Calculated properties

crystal & space group & case & functional & remark & result & measured \\
\hline
NaAlGe & P4/nmm, no. 129 & neutral Na vacancy, 24-atom cell & DFT (PBE) & - & density of states within about 0.4 eV of the Fermi level 0.186 states/eV per atom & - \\
SrCo$_2$As$_2$ & I4/mmm, no. 139 & neutral As vacancy, 25-atom cell, from the pure elements & DFT (r2SCAN) & doubtful: it includes the strain energy of another functional's geometry & formation energy 3.37 eV & - \\
CuPt-ordered InGaP$_2$ & - & (11$\bar{2}$0) slab, 6.1 Å film & DFT (PBEsol) & - & ionization energy 5.36 eV & - \\
InGaS$_2$ & P$\bar{3}$m1, no. 164 & nanosheet, 3 layers & r2SCAN+rVV10 & - & hole mass (harmonic mean over directions) 6.068 m_e & - \\
TiSn$_2$S$_6$ & - & nanosheet & hybrid DFT (HSE06) & - & electron affinity 5.51 eV & - \\
rhombohedral BN & - & nanosheet, 4 layers & DFT-LDA & doubtful & ionization energy 6.13 eV & - \\
ZnCdO$_2$ & P4/mmm, no. 123 & (110) slab, 4.6 Å film & DFT (r2SCAN) & - & electron affinity 4.32 eV & - \\
B1 KCl & - & Se on the Cl site, 1 in 16 & DFT (r2SCAN) & - & net spin moment of the cell 1 μB; largest spin moment on one atom 0.504 μB & - \\
PbSnI$_6$ & R3, no. 146 & nanosheet, 2 layers & r2SCAN+rVV10 & - & electron affinity 5.35 eV & - \\
full-Heusler LiIrGa$_2$ & - & (110) slab, 8.5 Å film & DFT (PBEsol) & - & work function 4.36 eV & - \\
Ge$_2$SnN$_4$ & I$\bar{4}$2d, no. 122 & - & PET-MAD-S 1.6 (machine-learned potential) & - & shear modulus (Hill average) 82.73 GPa; Young's modulus (Hill average) 213.6 GPa; elastic constant C11 249.0 GPa; elastic constant C12 138.7 GPa; elastic constant C13 141.4 GPa; elastic constant C33 200.2 GPa & - \\
AuGa$_2$ & Fm$\bar{3}$m, no. 225 & (111) slab, 10.5 Å film & DFT (PBE) & - & work function 4.27 eV & - \\
HfMoCN & P3m1, no. 156 & (11$\bar{2}$0) slab, 6.0 Å film & DFT (PBE) & - & density of states within about 0.2 eV of the Fermi level 0.598 states/eV per atom & - \\
Si$_2$GeSn & R3m, no. 160 & (11$\bar{2}$0) slab, 4.1 Å film, hydrogen-capped & DFT-LDA & - & ionization energy 5.10 eV & - \\
WMoC & Pna2$_1$, no. 33 & (010) slab, 9.1 Å film & MACE-MPA-0 (machine-learned potential) & - & surface energy 3.23 J/m² & - \\
Ta$_2$O$_5$ & Cmmm, no. 65 & (010) slab, 6.6 Å film & vdW-DF2 & - & surface energy 0.75 J/m² & - \\
PdTe2 & P-3m1 & (10-10) surface, 17.7 Å film & WC & doubtful: it includes the strain energy of another functional's geometry & surface energy 0.63 J/m² & - \\
TaMoSe$_4$ & Cm, no. 8 & nanosheet, 2 layers & PBE+D3(BJ) & - & work function 5.41 eV & - \\
GeSb$_2$Te$_4$ & - & Bi on the Sb site (site 1 of 2) in a sheet, 1 in 8 & MS2 & doubtful & ionization energy 4.64 eV & - \\
Mn$_3$Sn & P6$_3$/mmc, no. 194 & (0001) slab, 8.5 Å film & SevenNet-l3i5 (machine-learned potential) & - & surface energy 1.25 J/m² & - \\
beta-InSe & P6$_3$/mmc, no. 194 & - & HSEsol & - & calculated band gap 1.05 eV & band gap = 1.34 eV (12 K, photoluminescence) \\
Si$_7$Ge & P$\bar{4}$3m, no. 215 & - & DFT (PBE) & - & volume 20.9 Å³ per atom & - \\
LaRu$_2$Cd$_2$B & P4/mmm, no. 123 & - & DFT (PBE) & - & density of states within about 0.4 eV of the Fermi level 0.659 states/eV per atom & - \\
LuH2 & - & (111) film, about 14 Å thick, with N for the outermost H & DFT (PBE) & - & height between the outermost atoms 13.60 Å; distance from a replaced site to the nearest atom of the rest of the film 2.134 Å & - \\
ellisite (Tl$_3$AsS$_3$) & R3m, no. 160 & - & DFT (PBE) & - & mean electronic relative permittivity 8.439; long-wavelength refractive index (mean over directions) 2.905 & - \\
Ta3Hf2C5 & I4/mmm & O substituting for C (next to 6 Ta), 4% O & DFT (r2SCAN) & - & density of states within about 0.4 eV of the Fermi level 0.245 states/eV per atom & - \\
BP & Fmm2 & sheet, 3 layers & DFT-LDA & - & electron affinity 4.76 eV & - \\
4H-PbI$_2$ & - & nanosheet, 2 layers & PBE+D3(BJ) & - & cleavage energy 0.20 J/m² & - \\
α-quartz SiO2 & P3221 & (0001) surface, 7.4 Å film & HSE06@PBE & - & ionization energy 9.85 eV & SiO2 (amorphous): ionisation energy = 9.4 eV \\
CaB$_6$ & Pm$\bar{3}$m, no. 221 & Hf on the Ca site, 1 in 8 & DFT (PBE) & - & lattice constant a 4.138 Å; mean distance from the doped site to its 24 nearest neighbours 3.101 Å; change in volume per atom -0.680 % & - \\
CoPtSi2 & Pmc21 & - & DFT (r2SCAN) & - & volume 13.2 Å³ per atom & - \\
La4Zr3O12 & R-3 & - & HSE06@PBE & - & calculated band gap 5.88 eV & - \\